Calculated properties

Q: What does PBE+D3(BJ) give for TaTe₂ [R-3m] (+3% uniaxial deformation along [11-20], cell otherwise fixed) (remark: without LO-TO splitting)?
A: The highest Γ-point phonon frequency is 216 cm⁻¹.

Task: estimate the SevenNet-0 (machine-learned potential) result for Bi₄NO₄Br [C2/m] (remark: without LO-TO splitting).
Answer: highest Γ-point phonon frequency 476 cm⁻¹

Task: estimate the PET-OMat-S (machine-learned potential) result for CdHg₄ZnSe₆ [Cm] (remark: without LO-TO splitting).
Answer: highest Γ-point phonon frequency 181 cm⁻¹

Task: estimate the PET-OMAD-S (machine-learned potential) result for CaZrCd₄Sb₄ [P2/m] (remark: doubtful: it relaxed to a cell whose proportions differ from the given one's by over 8%; without LO-TO splitting).
Answer: highest Γ-point phonon frequency 176 cm⁻¹

Task: estimate the SevenNet-0 (machine-learned potential) result for Hf₃Co₃Ge₂Si [P-6] (remark: without LO-TO splitting).
Answer: highest Γ-point phonon frequency 320 cm⁻¹

Task: estimate the DFT-PBEsol result for NbMoN₂ [P-6m2] (remark: without LO-TO splitting).
Answer: highest Γ-point phonon frequency 643 cm⁻¹

Task: estimate the PET-OMat-S (machine-learned potential) result for Ag₃In₃N₂Bi₂ [P4mm] (remark: without LO-TO splitting).
Answer: highest Γ-point phonon frequency 352 cm⁻¹

Task: estimate the SevenNet-0 (machine-learned potential) result for LaTiFe₄Si₄ [C2/m] (remark: without LO-TO splitting).
Answer: highest Γ-point phonon frequency 448 cm⁻¹

Q: What does DFT-PBE give for ordered NiAs₀.₅Sb₀.₅ [P-6m2] (remark: without LO-TO splitting)?
A: The highest Γ-point phonon frequency is 269 cm⁻¹.

Task: estimate the MACE-MPA-0 (machine-learned potential) result for Pb₃Hf₂TiO₉ [P4/mmm] (remark: without LO-TO splitting).
Answer: highest Γ-point phonon frequency 775 cm⁻¹

Q: What does MACE-MPA-0 (machine-learned potential) give for HfWO₅ [Pmn2₁] (remark: without LO-TO splitting)?
A: The highest Γ-point phonon frequency is 859 cm⁻¹.

Task: estimate the MACE-MPA-0+D3(BJ) (machine-learned potential) result for Sc3In2N5 [R-3m] (+0.75% biaxial strain in the (0001) plane) (remark: without LO-TO splitting).
Answer: highest Γ-point phonon frequency 562 cm⁻¹

Q: What does r2SCAN+rVV10 give for 1T-HfSe2 [P-3m1] (remark: without LO-TO splitting)?
A: The highest Γ-point phonon frequency is 222 cm⁻¹.

Task: estimate the MACE-MPA-0 (machine-learned potential) result for TaWMo₂P₄ [Pmm2] (remark: without LO-TO splitting).
Answer: highest Γ-point phonon frequency 307 cm⁻¹

Task: estimate the MACE-MPA-0 (machine-learned potential) result for ZrNbC₂ [Pmmn] (remark: without LO-TO splitting).
Answer: highest Γ-point phonon frequency 639 cm⁻¹

Q: What does MACE-MPA-0+D3(BJ) (machine-learned potential) give for KYSn₂O₆ [Amm2] (remark: without LO-TO splitting)?
A: The highest Γ-point phonon frequency is 755 cm⁻¹.

Task: estimate the PBEsol+D3(BJ) result for a sheet of SnS2 (+4.5% biaxial strain in its plane) (remark: without LO-TO splitting).
Answer: highest Γ-point phonon frequency 335 cm⁻¹

Task: estimate the PET-OMat-S (machine-learned potential) result for PdNi₃ [P4/mmm] (remark: without LO-TO splitting).
Answer: highest Γ-point phonon frequency 270 cm⁻¹

Q: What does PBE+D3 give for beta-GaS [P6₃/mmc] (-1.5% (0001) biaxial strain) (remark: without LO-TO splitting)?
A: The highest Γ-point phonon frequency is 376 cm⁻¹.
As measured, unstrained GaS (β, P63/mmc) has a highest zone-centre phonon of 357.6 cm⁻¹ (298 K, A1g mode, Raman).

Task: estimate the DFT-PBEsol result for 2H-InAs (remark: without LO-TO splitting).
Answer: highest Γ-point phonon frequency 210 cm⁻¹
Experiment gives InAs (P63mc) a highest zone-centre phonon of 217.2 cm⁻¹ (nanostructure, 78 K, Raman scattering).

Task: estimate the DFT-r2SCAN result for GeSiO4 [C2221] (+1% biaxial strain in the (010) plane) (remark: without LO-TO splitting).
Answer: highest Γ-point phonon frequency 1123 cm⁻¹

Q: What does PET-OMat-S (machine-learned potential) give for an atomically thin sheet of ordered W₀.₅Mo₀.₅S₂ (under an in-plane biaxial strain of +1%) (remark: without LO-TO splitting)?
A: The highest Γ-point phonon frequency is 443 cm⁻¹.

Q: What does GFN1-xTB (tight binding) give for an atomically thin sheet of WS₂ (under an in-plane biaxial strain of +0.75%) (remark: without LO-TO splitting)?
A: The highest Γ-point phonon frequency is 445 cm⁻¹.

Q: What does Stillinger-Weber (force field) give for ordered Cd₀.₅Hg₀.₅S₀.₅Te₀.₅ [R3m] (+3% (0001) biaxial strain) (remark: without LO-TO splitting)?
A: The highest Γ-point phonon frequency is 311 cm⁻¹.

Task: estimate the optB88-vdW result for MoSeTe [P-3m1] (-3.6% (0001) biaxial strain) (remark: without LO-TO splitting).
Answer: highest Γ-point phonon frequency 315 cm⁻¹

Task: estimate the SevenNet-l3i5+D3(BJ) (machine-learned potential) result for HfSiO₄ [Cmmm] (remark: without LO-TO splitting).
Answer: highest Γ-point phonon frequency 822 cm⁻¹
Measurements on HfSiO4 (I41/amd) find a highest zone-centre phonon of 1018 cm⁻¹ (Raman spectroscopy).

Task: estimate the DFT-PBEsol result for ordered Mg₀.₅Cd₀.₂₅Zn₀.₂₅O [P4/mmm] (at p = 12 GPa) (remark: without LO-TO splitting).
Answer: highest Γ-point phonon frequency 629 cm⁻¹

Task: estimate the DFT-PBEsol result for Ga₂Al₂NSb₃ [P-4m2] (remark: without LO-TO splitting).
Answer: highest Γ-point phonon frequency 352 cm⁻¹

Task: estimate the EAM (force field) result for AgZr₂ [I4/mmm] (remark: doubtful: it relaxed to a cell whose proportions differ from the given one's by over 8%; without LO-TO splitting).
Answer: highest Γ-point phonon frequency 178 cm⁻¹

Task: estimate the DFT-PBE result for Pt2Si [I4/mmm] (+0.5% uniaxial strain along [001]) (remark: without LO-TO splitting).
Answer: highest Γ-point phonon frequency 321 cm⁻¹

Task: estimate the PET-MAD-S 1.6+D3(BJ) (machine-learned potential) result for As₂Se₃ [C2/m] (remark: without LO-TO splitting).
Answer: highest Γ-point phonon frequency 254 cm⁻¹

Task: estimate the AM05 result for WO₃ [Pm-3m] (-1% (001) biaxial strain) (remark: without LO-TO splitting).
Answer: highest Γ-point phonon frequency 616 cm⁻¹